We ran DFT-PBE on AgCoAl2 [R3m, rhombohedral] and found that its cell volume per atom is 15.0 A^3/atom.
When Cs2HgSe [P4/mmm] (P4/mmm order with 33% unlike pairs) is calculated with MACE-MPA-0 (machine-learned potential), the cell volume per atom is 43.0 A^3/atom.
When ordered Ba0.5Sr0.5TiO3 [Pmm2, orthorhombic] is calculated with MACE-MPA-0 (machine-learned potential), the cell volume per atom is 12.9 A^3/atom.
We ran DFT-PBE on BaSnZr2O6 [Pmm2, orthorhombic] (biaxially strained by -1.2% in the (010) plane) and found that its cell volume per atom is 14.9 A^3/atom.
When ordered W0.5Mo0.5O3 [P4cc, tetragonal] (biaxially strained by -1.6% in the (001) plane) is calculated with MACE-MPA-0 (machine-learned potential), the cell volume per atom is 14.1 A^3/atom.
We ran DFT-r2SCAN on CdZn6Se3Te4 [R3m, rhombohedral] (biaxially strained by +3% in the (0001) plane) and found that its cell volume per atom is 28.0 A^3/atom.
We ran DFT-PBE on TaVN2 [P3m1] (-3% biaxial strain in the (0001) plane) and found that its cell volume per atom is 11.5 A^3/atom.
We ran DFT (LDA) on Sc3GaO6 [R3] (at 12 GPa) and found that its cell volume per atom is 10.2 A^3/atom.
We ran DFT (LDA) on ordered Ge0.375Si0.625 [Cm, monoclinic] and found that its cell volume per atom is 20.6 A^3/atom.
When GeSc2Te4 [I-4m2, tetragonal] is calculated with DFT-PBEsol, the cell volume per atom is 28.0 A^3/atom.
When 4H-Ge [P63/mmc] is calculated with Tersoff (force field), the cell volume per atom is 22.6 A^3/atom. When Ge (Fd-3m) is measured, the volume is 22.63 Å³/atom (diffraction).
When Co7Rh [Amm2, orthorhombic] is calculated with MACE-MPA-0 (machine-learned potential), the cell volume per atom is 11.4 A^3/atom.